Task: estimate the r2SCAN result for the (10-10) surface of BaIrGa2 (space group P63/mmc) (7.4 Å film).
Answer: surface energy 0.98 J/m2

Q: What does PET-OMAD-S+D3(BJ) (machine-learned potential) give for Ga2Al3InTe3Se3 (space group Cm)?
A: The formation energy from the elements is -0.38 eV per atom.

Q: What does r²SCAN+SOC give for a neutral H_i center in Au3Pd (space group Pmm2) (32-atom cell, Pd-rich) (remark: doubtful: it includes the strain energy of another functional's geometry)?
A: The defect formation enthalpy ΔH_f is 0.18 eV.

Task: estimate the r2SCAN result for an Au_Zn center in Zn2HgCdS4 (space group P-42m) (1 in 8).
Answer: ΔE_sub 2.89 eV

Task: estimate the mBEEF result for a Pb_Sn center in SnAl2ZnO6 (space group R3) (1 in 4).
Answer: calculated widest DOS gap near the Fermi level E_F 2.656 eV and calculated HOMO-LUMO energy gap ΔE_HL 2.656 eV

Q: What does r²SCAN+SOC give for a (110) slab of fluorite-type Sn2Pt (11.4 Å film)?
A: The vacuum work function is 4.57 eV.

Task: estimate the LDA result for PdSrO3 (space group Cmcm).
Answer: largest normal-mode wavenumber at the simulation cell's Brillouin-zone center 617.1 cm-1

Q: What does r²SCAN+D3(BJ) give for the (100) surface of Ga2BAs3 (space group I-4m2) (5.6 Å film)?
A: The calculated E_gap is 0.00 eV.

In the lab, SrZnO2 (Pnma) shows a band gap of 3.95 eV (nanostructure, optical absorption edge).
Task: estimate the EV93 result for a (11-20) slab of strontium zinc oxide (space group R-3m) (3.8 Å film).
Answer: calculated minimum direct band gap 2.821 eV

Q: What does r2SCAN give for a (101) slab of PtTa2 (space group I4/mmm) (13.7 Å film)?
A: The vacuum work function is 4.30 eV.

Q: What does LDA give for La3Fe2B2N3 (space group I4/mmm)?
A: The average DOS within approximately ±0.2 eV of the Fermi level is 0.374 states/eV per atom, the spin polarization near the Fermi level is -0.25 % and the maximum spin magnetic moment on a single atom is 1.848 μ_B.

Q: What does MS0 give for a (100) slab of MnPdCaGe2 (space group I-4m2) (4.1 Å film)?
A: The average DOS within approximately ±0.2 eV of the Fermi level is 0.495 states/eV per atom and the maximum spin magnetic moment on a single atom is 4.150 μ_B.